Computed values

- hexagonal ZnNiLa in No. 189: DFT-PBE volume 20 Å³/atom
- monoclinic AgGdCaS3 in No. 12: r2SCAN+rVV10 volume 22 Å³/atom
- beta-In2Se3: DFT-PBE volume 28 Å³/atom [measured: volume = 27.85 Å³/atom (diffraction)]
- orthorhombic CuLi2AsO4 in No. 31: DFT-PBEsol volume 11 Å³/atom
- rhombohedral Sn2SrP2 in No. 166: r2SCAN+rVV10 volume 26 Å³/atom
- SrCoN in P42/mmc: DFT-r2SCAN volume 17 Å³/atom
- monoclinic FeNiNaO4 in No. 6: DFT-r2SCAN volume 11 Å³/atom
- BaSrZr2O6 in I-42m: DFT-HSE06 volume 14 Å³/atom
- Au4Al in P4/mcc, no spin: DFT-r2SCAN volume 18 Å³/atom [measured: Au4Al (P213): volume = 16.59 Å³/atom (diffraction)]
- tetragonal AgCsBrCl2 in No. 139: r2SCAN+rVV10 volume 28 Å³/atom
- monoclinic Na4Al3Si3O14 in No. 5: DFT-r2SCAN volume 14 Å³/atom
- tetragonal TaLuO4 in No. 125: DFT-r2SCAN volume 11 Å³/atom [measured: TaLuO4 (P2/c): volume = 11.92 Å³/atom (diffraction)]